{"compound": "AuScSr2O6", "space_group": "Fm-3m", "method": "r2SCAN meta-GGA", "remark": "doubtful", "electron effective mass [m_e]": 0.51}
{"compound": "fergusonite LaNbO4", "space_group": "C2/c", "method": "r2SCAN meta-GGA", "remark": "doubtful: the cell's symmetry or starting geometry may have kept it from a lower structure", "hole mass (harmonic mean over directions) [m_e]": 2.259}
{"compound": "ordered Sn0.125Ge0.5625Si0.3125", "space_group": "R3m", "method": "GFN1-xTB (tight binding)", "volume [Å³/atom]": 24.4}
{"compound": "Ti6Sb2O", "space_group": "C2/m", "method": "SevenNet-0 (machine-learned potential)", "volume [Å³/atom]": 16.8}
{"compound": "In2Lu", "space_group": "P6/mmm", "method": "r2SCAN meta-GGA", "formation energy [eV/atom]": -0.42}
{"compound": "Pb3MgTeS2Se", "space_group": "P1", "system": "at p = 1.5 GPa", "method": "HSE06 hybrid DFT", "calculated band gap [eV]": 0.92}
{"compound": "S", "space_group": "R-3", "system": "at p = 1.5 GPa", "method": "EV93", "remark": "doubtful", "electron effective mass [m_e]": 1.21}
{"compound": "AuNCO", "space_group": "Pm", "method": "rev-vdW-DF2", "formation energy [eV/atom]": 0.52}
{"compound": "BaSi7P10", "space_group": "P1", "system": "+1.6% biaxial strain parallel to (001)", "method": "DFT (PBEsol)", "energy relative to the unstrained cell [meV/atom]": 4.113, "mean in-plane stress, positive in tension [GPa]": 2.060}
{"compound": "AlOs4", "space_group": "I4/m", "system": "keeping the Fe4Al lattice", "method": "AM05", "calculated band gap [eV]": 0.00}
{"compound": "NpN", "space_group": "P6_3mc", "method": "PET-OMat-S (machine-learned potential)", "remark": "without LO-TO splitting", "highest zone-center phonon [cm-1]": 379}
{"compound": "ZrS2I2", "space_group": "P-1", "system": "+1% biaxial strain parallel to (001)", "method": "r²SCAN+D3(BJ)", "energy relative to the unstrained cell [meV/atom]": 1.141, "mean in-plane stress, positive in tension [GPa]": 0.630}
{"compound": "PdPtSi", "space_group": "Amm2", "system": "+3% strain along the [100] axis, no transverse cell relaxation", "method": "TPSS", "density of states within about 0.2 eV of the Fermi level [states/eV per atom]": 0.227}
{"compound": "Ni6PtPd3", "space_group": "Cm", "system": "Cm chemical order, 36% hetero-pairs", "method": "DFT (PBEsol)", "volume [Å³/atom]": 12.3}
{"compound": "NiCoHf2Si2Ge2", "space_group": "P1", "system": "P1 chemical order, 38% hetero-pairs", "method": "r2SCAN meta-GGA", "formation energy [eV/atom]": -0.45}
{"compound": "MgPbSrH6", "space_group": "P3m1", "system": "under +2.4% shear between [0001] and [1-100]", "method": "HSE06+BSE", "median energy of the optical transitions [eV]": 4.117}
{"compound": "ordered Hf0.5Zr0.5N", "space_group": "R-3m", "method": "revTPSS", "density of states within about 0.2 eV of the Fermi level [states/eV per atom]": 0.313, "mean Fermi velocity [10⁵ m/s]": 8.334}
{"compound": "ordered GaP0.875Sb0.125", "space_group": "I-42m", "method": "GLLB-SC", "electron effective mass [m_e]": 0.37}
{"compound": "NbSc2LiO6", "space_group": "P2_1/c", "method": "DFT (PBEsol)", "shear modulus (Hill average) [GPa]": 60.41, "Young's modulus (Hill average) [GPa]": 153.4, "Poisson's ratio (Hill average)": 0.270, "longitudinal speed of sound in a polycrystal [km/s]": 6.620, "transverse speed of sound in a polycrystal [km/s]": 3.717}
{"compound": "HfBa2OS3", "space_group": "Immm", "system": "-1% biaxial strain parallel to (001)", "method": "SevenNet-0 (machine-learned potential)", "volume [Å³/atom]": 24.1}
{"compound": "MgCa4Te5", "space_group": "R-3m", "system": "at p = 6 GPa", "method": "PET-OMat-S+D3(BJ) (machine-learned potential)", "volume [Å³/atom]": 26.8}
{"compound": "ordered In0.8Ga0.2P0.2Sb0.8", "space_group": "R3m", "method": "DFT (PBEsol)", "density of states within about 0.2 eV of the Fermi level [states/eV per atom]": 0.092, "shear modulus (Hill average) [GPa]": 20.58, "Young's modulus (Hill average) [GPa]": 53.72, "elastic constant C11 [GPa]": 73.42, "elastic constant C12 [GPa]": 32.45, "elastic constant C13 [GPa]": 28.60}
{"compound": "Ba7Sb3N2", "space_group": "I4/mmm", "method": "PET-MAD-S 1.6 (machine-learned potential)", "lowest optical phonon at the zone centre (negative if imaginary) [cm⁻¹]": -115.8}
{"compound": "C2N2S", "space_group": "Pbca", "system": "+2% biaxial strain parallel to (100)", "method": "GW (G0W0@PBE)", "calculated smallest direct gap [eV]": 6.879}
{"compound": "PuSi", "space_group": "Pnma", "method": "r2SCAN meta-GGA", "density of states within about 0.4 eV of the Fermi level [states/eV per atom]": 1.142, "spin polarisation near the Fermi level [%]": 69.47, "largest spin moment on one atom [μB]": 5.364}
{"compound": "CdAg2GeS3Te", "space_group": "Pm", "method": "HSE06 hybrid DFT", "volume [Å³/atom]": 25.4}
{"compound": "CSe2", "space_group": "P4_2/mnm", "method": "TM", "remark": "doubtful", "hole mass (harmonic mean over directions) [m_e]": 1.804}
{"compound": "Sn2Cr", "space_group": "Fddd", "observed": "volume = 19.60 Å³/atom (diffraction)", "method": "r2SCAN meta-GGA", "volume [Å³/atom]": 19.0}
{"compound": "ordered AgSn0.5Si0.5Te2", "space_group": "Ama2", "method": "DFT (PBEsol)", "density of states within about 0.4 eV of the Fermi level [states/eV per atom]": 0.214, "energy relative to the Fmm2 order [meV/atom]": 79.50}
{"compound": "chalcopyrite MgSiP2", "space_group": "I-42d", "system": "-4.5% uniaxial strain along [110], other dimensions held", "observed": "unstrained MgSiP2 (chalcopyrite, I-42d): band gap = 2.34 eV (UV-vis-NIR transmittance)", "method": "GW (G0W0@r²SCAN)", "calculated band gap [eV]": 2.16}
{"compound": "Al3Mo2", "space_group": "I4/mmm", "method": "TM", "reflectance at 589 nm [%]": 56.70, "refractive index at 589 nm": 2.936, "extinction coefficient at 589 nm": 3.411, "refractive index at 193 nm": 1.734, "extinction coefficient at 193 nm": 3.017}
{"compound": "ordered Sn1.5Si2.5GeC3", "space_group": "P3m1", "method": "r²SCAN-L", "density of states within about 0.4 eV of the Fermi level [states/eV per atom]": 0.126}